DFT results

crystal, space group, case, method, remark, result, experimental value
Pb2TeS, R-3m, "Se substituting for S, under -1.5% of biaxial strain in the (0001) plane ({111} on the underlying cubic axes), 25% Se", DFT-LDA, -, calculated largest E_g near the Fermi energy 0.248 eV; calculated energy of the lowest unoccupied state relative to the highest occupied state 0.248 eV, -
ordered Ge2.5Si0.5N4, F-43m, -, DFT (PBE), -, calculated largest E_g near the Fermi energy 2.027 eV; calculated energy of the lowest unoccupied state relative to the highest occupied state 2.027 eV, -
ordered In0.5Ga0.5Se, P-6m2, "Si at the Ga position (SiGa), sublattice concentration 1/8", PBE+D3(BJ), -, calculated largest E_g near the Fermi energy 0.229 eV; calculated energy of the lowest unoccupied state relative to the highest occupied state 0.000 eV, -
NbO6Pb2Sc, Amm2, "N at the O position (NO) (next to 1 Nb, 1 Pb and 1 Sc), 16.7% N doping", HSE06 hybrid DFT, -, calculated largest E_g near the Fermi energy 1.628 eV; calculated energy of the lowest unoccupied state relative to the highest occupied state 0.822 eV; total spin moment per cell 1 μB; highest spin magnetic moment among all atomic sites 0.557 μB, "undoped NbO6Pb2Sc (alloy, Pm-3m): band gap 3.2 eV (optical absorption edge)"
Zr3Si3N8, R3, -, HSE06@PBE, -, calculated largest E_g near the Fermi energy 3.823 eV; calculated energy of the lowest unoccupied state relative to the highest occupied state 3.823 eV, -
Bi3Se2Te, P3m1, "neutral Bi vacancy (VBi) (site 6 of 6), 36-atom host supercell", HSE06 hybrid DFT, -, calculated largest E_g near the Fermi energy 0.267 eV; calculated energy of the lowest unoccupied state relative to the highest occupied state 0.000 eV, -
Bi3SbSe6, -, isolated sheet, PBE+D4, -, calculated largest E_g near the Fermi energy 0.797 eV; calculated energy of the lowest unoccupied state relative to the highest occupied state 0.797 eV, -
rutile (titanium(IV) oxide), -, "N at the O position (NO), sublattice concentration 1/16", PBE0, doubtful, calculated largest E_g near the Fermi energy 2.914 eV; total spin moment per cell 1 μB, "undoped TiO2 (rutile, P42/mnm): band gap 3.0 eV"
Ge2Si5, P1, -, DFT (PBE), -, calculated largest E_g near the Fermi energy 0.608 eV; calculated energy of the lowest unoccupied state relative to the highest occupied state 0.608 eV, -
KPZn, P6_3/mmc, "neutral K vacancy (VK), 24-atom supercell at -1% (0001) epitaxial strain", vdW-DF-C09, -, calculated largest E_g near the Fermi energy 1.293 eV; calculated energy of the lowest unoccupied state relative to the highest occupied state 0.000 eV, -
tetragonal lead(II) titanate, P4mm, "Cl at the O position (ClO) (next to 1 Ti), 16.7% Cl doping", DFT (PBE), -, calculated largest E_g near the Fermi energy 2.017 eV; calculated energy of the lowest unoccupied state relative to the highest occupied state 0.000 eV, -
ScIn2GaO6, R3, -, PBE0, -, calculated largest E_g near the Fermi energy 4.457 eV; calculated energy of the lowest unoccupied state relative to the highest occupied state 4.457 eV, -
GeSiO4, C2, -, PBE0, -, calculated largest E_g near the Fermi energy 6.902 eV; calculated energy of the lowest unoccupied state relative to the highest occupied state 6.902 eV, -
Hg6O7Si2, -, "Zn at the Hg position (ZnHg) (site 2 of 2) in a sheet, 16.7% Zn doping", GLLB-SC, -, calculated largest E_g near the Fermi energy 3.639 eV; calculated energy of the lowest unoccupied state relative to the highest occupied state 3.639 eV, -
NaNbO3, R3c, "Cd substituting for Na, 1 in 8", DFT (PBEsol), -, calculated largest E_g near the Fermi energy 2.247 eV; calculated energy of the lowest unoccupied state relative to the highest occupied state 0.000 eV, "undoped NaNbO3 (orthorhombic perovskite, Pbcm): band gap 3.45 eV"
HfTiO4, Pmc21, "neutral O vacancy (next to 2 Ti), 24-atom cell", PBE0, -, calculated largest E_g near the Fermi energy 3.100 eV; calculated energy of the lowest unoccupied state relative to the highest occupied state 2.406 eV, "HfTiO4 (orthorhombic, Pbcn): optical gap 3.42 eV (film, as deposited, indirect allowed transition, XPS Hf:Ti 0.48:0.52, optical absorption)"